{"compound": "Mg3Zn5Mo8O31(O2)", "space_group": "Pm", "method": "HSEsol", "calculated band gap in the presence of spin-orbit coupling [eV]": 4.66, "mass per unit volume [g/cm3]": 4.45, "decomposition energy (negative if stable) [meV atom⁻¹]": 42}
{"compound": "zinc titanium nitride (ZnTiN2)", "space_group": "P21", "method": "r²SCAN+rVV10", "formation energy per atom [eV/atom]": -1.1}
{"compound": "LiTiV2F15", "space_group": "R3c", "system": "NSP calculation", "method": "r²SCAN+U+rVV10", "mass per unit volume [g/cm3]": 3.14}
{"compound": "RuW2Se4", "space_group": "P-1", "method": "G0W0 with spin-orbit coupling", "calculated bandgap [eV]": 0.9}
{"compound": "ordered Sc0.25Al0.75N", "space_group": "Cm", "method": "r2SCAN meta-GGA", "formation energy per atom [eV/atom]": -1.6}
{"compound": "Ca11As4Se5", "space_group": "P-1", "method": "r2SCAN meta-GGA", "mass per unit volume [g/cm3]": 3.17, "decomposition energy (negative if stable) [meV atom⁻¹]": 110, "cohesion energy [eV/atom]": 4.09}
{"compound": "Mn2Fe3Zn", "space_group": "P4/mmm", "method": "r2SCAN meta-GGA", "mean atomic volume [A^3/atom]": 13}
{"compound": "Ni2Pd2Pt5", "space_group": "I4/mmm", "method": "r2SCAN meta-GGA", "mass per unit volume [g/cm3]": 16.89, "decomposition energy (negative if stable) [meV atom⁻¹]": 30, "cohesion energy [eV/atom]": 5.18, "total DOS at the Fermi energy [per eV per atom]": 1.03}
{"compound": "LaBi10AuTa4O28", "space_group": "P1", "method": "r2SCAN meta-GGA", "bulk elastic modulus [GPa]": 102}
{"compound": "ReSi2", "space_group": "I4/mmm", "method": "r2SCAN meta-GGA", "mean atomic volume [A^3/atom]": 13, "experiment": "volume = 12.58 Å³/atom (diffraction)"}
{"compound": "Gd3In5", "space_group": "Cmcm", "method": "r2SCAN meta-GGA", "formation energy per atom [eV/atom]": -0.6}
{"compound": "Ag2HgGeS4", "space_group": "I-42m", "method": "r2SCAN meta-GGA", "mass per unit volume [g/cm3]": 5.53, "decomposition energy (negative if stable) [meV atom⁻¹]": 11, "cohesion energy [eV/atom]": 3.01, "experiment": "Ag2HgGeS4 (orthorhombic): density = 5.629 g/cm³ (X-ray density)"}